Simulation summary

Ca$_{3}$BeN$_{2}$O [P4/mmm, no. 123] by HSE06 hybrid DFT -> calculated bandgap energy 2.30 eV
Sc$_{2}$CoGaGe [C2/m, no. 12], fixed Sc$_{2}$CoSiGe cell by HSE06 hybrid DFT -> calculated bandgap energy 0.00 eV
AgCuAl$_{2}$S$_{4}$ [I$\bar{4}$2m, no. 121], (001) in-plane biaxial strain of +1% by HSE06 hybrid DFT -> calculated bandgap energy 2.56 eV
BaSrO4 [C2/m], at 4 GPa by PBEsol+D3(BJ) -> calculated bandgap energy 2.47 eV
NiAs-type NbS by r²SCAN+SOC -> calculated bandgap energy 0.00 eV
TiPt$_{2}$Si$_{6}$ [P$\bar{3}$m1, no. 164] by PBEsol+DMFT -> calculated bandgap energy 0.00 eV
ordered RbSr$_{0.5}$Ca$_{0.5}$As$_{0.5}$P$_{0.5}$ [Pm, no. 6] by AM05 -> calculated bandgap energy 1.14 eV
Au$_{8}$AgSn$_{2}$ [C2/m, no. 12], uniaxial strain ε = -0.5% along [100] by r2SCAN meta-GGA -> calculated bandgap energy 0.00 eV
Fe$_{3}$Co$_{3}$Ni$_{4}$ [P3m1, no. 156] by HSE12s -> calculated bandgap energy 0.00 eV
V$_{7}$Cr [I4/mmm, no. 139] by r²SCAN-L -> calculated bandgap energy 0.00 eV
Mn$_{2}$P [P6$_{3}$/mmc, no. 194] by HSE06 hybrid DFT -> calculated bandgap energy 0.00 eV [experiment: Mn2P (P-62m): band gap = 0 eV (a metal, no gap)]
C6H8As2 [P21/c], at 2 GPa by rVV10 -> calculated bandgap energy 0.91 eV
Mg$_{2}$MnSe$_{3}$ [Imm2, no. 44], magnetic ordering: 120° spiral by HSE06 hybrid DFT -> calculated bandgap energy 3.36 eV
TaOF$_{2}$ [P4/mmm, no. 123] by LAK -> calculated bandgap energy 0.00 eV
C$_{7}$H$_{8}$N$_{4}$S [P2$_{1}$, no. 4] by HSE06+D3(BJ) -> calculated bandgap energy 3.62 eV
Cs$_{2}$NaCrI$_{6}$ [P$\bar{3}$m1, no. 164] by LAK -> calculated bandgap energy 1.42 eV
fluorite-type GeO$_{2}$ by r2SCAN meta-GGA (remark: doubtful: the gap is so narrow that the bands may be crossed or inverted) -> calculated bandgap energy 0.11 eV [experiment: GeO2 (rutile, P42/mnm): band gap = 4.6 eV]
Cr$_{2}$PdTe$_{6}$ [P$\bar{3}$1m, no. 162], external pressure of 2 GPa by HSE06 hybrid DFT -> calculated bandgap energy 0.00 eV
ScHfAu4Si2 [Amm2], -2.4% biaxial strain in the (001) plane, other dimensions held by r²SCAN-L -> calculated bandgap energy 0.00 eV
Pd$_{3}$ZnO$_{6}$ [Cmmm, no. 65], uniaxial strain ε = -1.5% along [010] by HSE06 hybrid DFT -> calculated bandgap energy 1.19 eV
AlBNSb [P3m1, no. 156] by r²SCAN+rVV10 -> calculated bandgap energy 0.00 eV
LaGdO$_{3}$ [P2/c, no. 13] by DFT (PBEsol) -> calculated bandgap energy 3.20 eV
CaSnCd$_{2}$O$_{4}$ [Pm, no. 6] by DFT (PBEsol) -> calculated bandgap energy 0.18 eV
Au2CuIn [P4/mmm], on the lattice of Ni2CuIn by DFT (PBEsol) -> calculated bandgap energy 0.00 eV
N2S3O2 [C2/c] by rev-vdW-DF2 -> calculated bandgap energy 1.38 eV
Nb$_{5}$VCoAu [Pmm2, no. 25] by HSE06 hybrid DFT -> calculated bandgap energy 0.00 eV
KBaBi [F$\bar{4}$3m, no. 216] by HSE06 hybrid DFT -> calculated bandgap energy 1.23 eV
KScIn$_{2}$Br$_{6}$ [R3, no. 146], external pressure of 6 GPa by OFR2 -> calculated bandgap energy 2.31 eV
Sn$_{2}$ZrS$_{4}$Te$_{2}$ [P$\bar{3}$m1, no. 164] by N12-SX -> calculated bandgap energy 0.00 eV
C20H18 [C2] by HSE06+D3(BJ) -> calculated bandgap energy 3.84 eV
ordered Ga$_{0.5}$Al$_{0.5}$P$_{0.5}$As$_{0.5}$ [P3m1, no. 156] by HSE06 hybrid DFT -> calculated bandgap energy 1.95 eV
MgZnSnAl$_{2}$ [I4mm, no. 107] by DFT-LDA -> calculated bandgap energy 0.00 eV